First-principles data

Formula	Symmetry	Case	measured	Theory	Calculated band gap [eV]
ordered GeHf₀.₅Zr₀.₅O₃	#99	-	-	HSE06@PBE	2.45
Pb₃ZrTi₂O₉	#6	-	-	rSCAN	2.38
delafossite ScAgO₂	#166	-	optical gap = 3.8 eV (powder, diffuse reflectance)	DFT-PBE	2.16
rutile MgF₂	-	-1.2% biaxial strain in the (001) plane	unstrained MgF2 (P42/mnm): band gap = 12.0 eV	r2SCAN+D3(BJ)	8.23
BiSb3Se3Te3	R3m	+1.6% uniaxial strain along [100]	-	SCAN	0.19
InAlO₃	#161	-	-	GW (G₀W₀@PBE)	3.83
NbMoS₄	#187	-1.5% uniaxial strain along [11-20]	-	GFN1-xTB (tight binding)	0.00
ordered Hf₀.₅Ti₀.₅	#166	-	-	DFT-PBE	0.00
HfSi₃O₈	#5	-	-	DFT-HSE06	6.85
L1₁-ordered PtCu	-	-1% biaxial strain in the (0001) plane	-	DFT (LDA)	0.00
ordered PbS₀.₅Se₀.₅	#123	-	PbS0.5Se0.5 (alloy, Fm-3m): band gap = 0.33 eV (300 K)	HSE06@PBE	0.70
Cu₃V₂Sb₄	#194	-	-	DFT-PBEsol	0.00